First-principles data

Q: What does SCAN give for PbCl2 (P63mc)?
A: The calculated lowest direct band-gap energy E$_{dir}$ is 3.383 eV.
When PbCl2 (Pnma) is measured, the band gap is 4.86 eV (probably a direct gap, at an unstated temperature, from optical spectra, on microcrystals embedded in NaCl).

Task: estimate the PBE+U result for MnCr$_{2}$Na$_{2}$O$_{7}$ (No. 113).
Answer: maximum local spin moment 4.510 μB

Task: estimate the PBE+D4 result for Al$_{3}$Mg (No. 65).
Answer: mean atomic volume 17 Å^3/atom

Q: What does r2SCAN+SOC give for Nb$_{2}$Ta$_{2}$HfC$_{5}$ (No. 1) (P1 site ordering) (remark: doubtful: it includes the strain energy of another functional's geometry)?
A: The relative energy vs. Cm ordering is -2.857 meV/atom.

Q: What does PBE+U give for TaCrAgO$_{4}$ (No. 95)?
A: The cell length a is 6.621 Å and the lattice constant c is 8.784 Å.

Q: What does DFT (PBE) give for t-HfO$_{2}$ (+1% (001) biaxial strain)?
A: The lattice strain Δd/d$_{0}$ of the (001) planes is -0.375 %.

Task: estimate the vdW-DF-cx result for InAu$_{3}$Sb (No. 10) (-3% [001] uniaxial strain).
Answer: DOS within ~0.2 eV of E$_{F}$ 0.354 states/eV per atom

Task: estimate the DFT (PBEsol) result for Sn$_{3}$Na (No. 221) (+2.4% [001] uniaxial strain).
Answer: density 6.120 g/cm3, mean nearest-neighbor separation 3.277 Å, shortest Na–neighbor distance in the first coordination shell 3.277 Å, maximum first-shell bond length around sodium 3.332 Å and mean strain normal to the load axis -0.933 %

Q: What does SevenNet-l3i5 (machine-learned potential) give for NaYPd10 (P6/mmm) (-0.8% uniaxial strain along [0001])?
A: The mean atomic volume is 18 Å^3/atom.

Q: What does DFT (PBEsol) give for WTa$_{3}$ (No. 65)?
A: The DOS within ~0.2 eV of E$_{F}$ is 1.081 states/eV per atom and the average band velocity magnitude at E$_{F}$ is 4.838 10⁵ m/s.

Q: What does DFT (PBE) give for Zr$_{2}$AgInO$_{6}$ (No. 121)?
A: The hole effective mass (harmonic mean over directions) is 2.337 m0.

Q: What does EAM (force field) give for FeCoAgPb (F-43m) (at 3 GPa)?
A: The mean atomic volume is 17 Å^3/atom.

Task: estimate the HSE06@PBE result for ZrHfO$_{4}$ (No. 11) (-1.5% equibiaxial strain in (010), other strain components zero).
Answer: calculated energy band gap 6.2 eV

Q: What does r2SCAN+SOC give for a 2D slab of WS$_{2}$?
A: The IP is 5.7 eV.

Q: What does PET-MAD-S 1.6 (machine-learned potential) give for InCu$_{3}$Sr$_{2}$O$_{7}$ (No. 47) (+1% [001] uniaxial strain)?
A: The strain energy E$_{s}$ is 0.604 meV/atom and the applied uniaxial stress (σ > 0 for tension) is 1.583 GPa.

Task: estimate the DFT (PBEsol) result for RuTiSr$_{2}$O$_{6}$ (No. 87) (+1.6% (001) biaxial strain) (remark: doubtful: the run may have ended in a false, metastable or unconverged electronic or spin state).
Answer: DOS within ~0.2 eV of E$_{F}$ 0.565 states/eV per atom and maximum local spin moment 0.004 μB

Task: estimate the revPBE+D3(BJ) result for ZnSe (P4/nmm) (+3% biaxial strain in the (001) plane).
Answer: mean atomic volume 20 Å^3/atom
In the lab, unstrained ZnSe (F-43m) shows a volume of 22.76 Å³/atom (diffraction).

Q: What does DFT (PBE) give for TiCs$_{2}$Ge$_{3}$O$_{9}$ (No. 176) (+1.5% (0001) biaxial strain)?
A: The CBM effective mass is 0.91 m0.

Q: What does PBE+D3(BJ) give for GaInSeTe (No. 156)?
A: The mean atomic volume is 29 Å^3/atom.

Q: What does PET-MAD-S 1.6 (machine-learned potential) give for Ge9Si2C5 (Pm) (at 4 GPa)?
A: The mean atomic volume is 16 Å^3/atom.

Task: estimate the vdW-DF-C09 result for Co$_{3}$LiO$_{6}$ (No. 12) (+2% (001) biaxial strain).
Answer: net spin moment 0.2 μB per atom

Q: What does DFT (PBEsol) give for Zr$_{3}$Ge$_{3}$N$_{8}$ (No. 166)?
A: The calculated lowest direct band-gap energy E$_{dir}$ is 1.435 eV.

Task: estimate the PBE+D3(BJ) result for GaInSe$_{2}$ (No. 164).
Answer: CBM effective mass 0.08 m0

Task: estimate the PET-MAD-S 1.6 (machine-learned potential) result for inverse perovskite LiSrH3 (Pm-3m).
Answer: bulk modulus B$_{0}$ 37 GPa

Q: What does PET-OMat-S (machine-learned potential) give for MgGePBi (No. 160) (+0.8% [1-100] uniaxial strain)?
A: The mean atomic volume is 27 Å^3/atom.

Task: estimate the CHGNet 0.3.0 (machine-learned potential) result for WCoP (No. 62) (+1.5% (001) biaxial strain) (remark: doubtful: it relaxed to a cell whose proportions differ from the given one's by over 8%).
Answer: mean atomic volume 12 Å^3/atom

Task: estimate the DFT (r2SCAN) result for AlP$_{3}$N$_{4}$ (No. 25).
Answer: DOS within ~0.2 eV of E$_{F}$ 0.255 states/eV per atom

Q: What does PBE+U give for CoMn$_{2}$Sb$_{2}$O$_{8}$ (No. 14)?
A: The formation energy from the elements is -1.7 eV/atom.

Q: What does DFT (PBEsol) give for chalcopyrite ZnGeAs$_{2}$?
A: The cell length a is 5.661 Å, the lattice constant c is 11.20 Å, the density is 5.327 g/cm3 and the mean nearest-neighbor separation is 2.440 Å.
Experimentally, it has a = 5.67 Å (chalcopyrite, X-ray diffraction) and a density of 5.32 g/cm³ (chalcopyrite).

Task: estimate the r2SCAN+rVV10 result for MoW$_{3}$Se$_{8}$ (No. 187).
Answer: formation energy from the elements -0.6 eV/atom

Task: estimate the optB88-vdW result for ZnCdSe$_{2}$ (No. 156) (remark: doubtful: it includes the strain energy of another functional's geometry).
Answer: formation energy from the elements -0.6 eV/atom

Task: estimate the PBE+D4 result for AlIn$_{3}$AsSb$_{3}$ (No. 160).
Answer: DOS within ~0.2 eV of E$_{F}$ 0.488 states/eV per atom